Calculated properties

1. tetragonal ZnNi$_{12}$Cr$_{3}$(001) slab (space group P4/mmm): DFT (r2SCAN) surface energy 2.23 J/m²
2. tetragonal Ti$_{2}$PdO$_{6}$(100) slab (space group P4$_{2}$/mnm), on: cation: r²SCAN+U adsorption energy of CO on a metal or metalloid ion -1.52 eV, adsorption energy of H2O on a metal or metalloid ion -2.04 eV, adsorption energy of CO on a metal or metalloid ion less that of H2O 0.52 eV
3. monoclinic In$_{2}$Mn$_{3}$Cl$_{8}$ (space group C2/m): r²SCAN+U+rVV10 volume 27.3 Å³ per atom
4. tetragonal cesium hexabromotungstate(V) (space group I$\bar{4}$m2): DFT (r2SCAN) (remark: the magnetic order is undecided) magnetic moment 0.12 μB per atom
5. tetragonal AlLaSi (space group I4$_{1}$md): DFT (r2SCAN) density 4.68 g/cm³, energy above competing phases -56 meV/atom, cohesive energy 4.81 eV/atom, states at Fermi level 0.11 per eV per atom
6. rhombohedral CaGeB$_{2}$O$_{6}$ (space group R$\bar{3}$): a hybrid's calculation of manganese's light (HSE06 ΔSCF on r²SCAN+U's structure, scaled to measurement) energy of Mn²⁺'s emission 2.391 eV
7. triclinic CrNi$_{24}$Sr$_{23}$O$_{72}$ (space group P1): r²SCAN+U formation energy -1.83 eV per atom
8. orthorhombic RuCrP (space group Pnma): DFT (r2SCAN) volume 13.3 Å³ per atom
9. tetragonal SnIn$_{2}$S (space group I$\bar{4}$2d), point defect Ar$_\text{i}$: a hydrogen-like model (on r²SCAN+rVV10's band mass) (remark: a hydrogen-like estimate) defect's donor level, below the conduction-band bottom 0.00 eV, defect's deepest level, from the nearer band edge 0.01 eV
10. MgNiIn (space group P63/mmc): DFT (r2SCAN) formation energy -0.15 eV per atom
11. trigonal Ag$_{2}$RbSbS$_{4}$ (space group P3$_{2}$21): r²SCAN+rVV10 bulk modulus 37 GPa
12. orthorhombic Sc$_{4}$CSe$_{3}$ (space group Cmmm): DFT (r2SCAN) magnetic moment 0.00 μB per atom
13. monoclinic Zn$_{3}$Te$_{2}$Se (space group Cc): the study of doping limits (r²SCAN+rVV10, against HSE06's band edges) n-type doping limit below the conduction-band bottom 0.292 eV, p-type doping limit above the valence-band top -0.53 eV
14. orthorhombic Pd$_{5}$Gd(010) slab (space group Cmmm): DFT (r2SCAN) work function 4.93 eV
15. monoclinic TaLi$_{5}$O$_{5}$ (space group C2/m), point defect Ti$_\text{Ta}$: the study of a defect (r²SCAN, along one configuration coordinate) width of the defect's emission band at half its height, at 300 K 0.78 eV, defect's Huang-Rhys factor 20.6
16. InSbS4 (space group P2/m): r²SCAN+rVV10 volume 23.0 Å³ per atom
17. monoclinic Sn$_{2}$Li$_{2}$S$_{3}$ (space group C2/c): r²SCAN+rVV10 calculated band gap 0.51 eV
18. orthorhombic TbAsTe (space group Pnma): DFT (r2SCAN) volume 25.7 Å³ per atom
19. trigonal Ga$_{35}$FeN$_{36}$ (space group P3m1): DFT (r2SCAN) calculated band gap 1.97 eV
20. double perovskite IrZnLa$_{2}$O$_{6}$: DFT (r2SCAN) (remark: the magnetic order is undecided) largest atomic moment 0.47 μB, magnetisation 0.09 T, lead of parallel spins over the best other order 0.0 meV per magnetic atom; vs measured: ordered moment = 0.87 μB (monoclinic double perovskite, for Ir, 1.8 K, neutron powder diffraction)
21. monoclinic BeGeAsP(31$\bar{1}$) slab (space group Cc): DFT (r2SCAN) surface energy 1.08 J/m²
22. Zr4BN2 (space group P4122): DFT (r2SCAN) magnetic moment 0.00 μB per atom
23. orthorhombic Zn$_{2}$CdO$_{3}$ (space group Cmc2$_{1}$): DFT (r2SCAN) bulk modulus 135 GPa
24. orthorhombic MnZrSi(101) slab (space group Pnma), slab: large: DFT (r2SCAN) adsorption energy of N by r2SCAN -2.53 eV, adsorption energy of O by r2SCAN -3.08 eV, adsorption energy of N less that of O by r2SCAN 0.547 eV
25. tetragonal Al$_{2}$CuTc (space group P4/mmm): DFT (r2SCAN) calculated band gap 0.00 eV
26. double perovskite calcium orthotellurate: hybrid DFT (HSE06) calculated least direct gap 5.74 eV
27. trigonal Rh$_{6}$NbMg$_{5}$(11$\bar{2}$2) slab (space group P$\bar{3}$m1): DFT (r2SCAN) work function 3.93 eV
28. triclinic ordered Ge$_{0.1875}$Si$_{0.8125}$(001) slab (space group P1): DFT (r2SCAN) (remark: may be polar) surface energy 1.53 J/m²
29. tetragonal Ga$_{4}$GeSb$_{2}$Te (space group I$\bar{4}$): the study of doping limits (r²SCAN, against HSE06's band edges) p-type doping limit above the valence-band top -0.02 eV, n-type doping limit below the conduction-band bottom 0.50 eV, lower doping limit -0.02 eV
30. orthorhombic IrZrAs (space group Pnma), no spin: DFT (r2SCAN) density 11.93 g/cm³, cohesive energy 6.20 eV/atom, states at Fermi level 0.132 per eV per atom
31. orthorhombic RhLa$_{5}$Sb$_{2}$ (space group Pnma): r²SCAN+rVV10 bulk modulus 55 GPa
32. CaPdPb (space group P-62m): DFT (r2SCAN) magnetic moment 0.00 μB per atom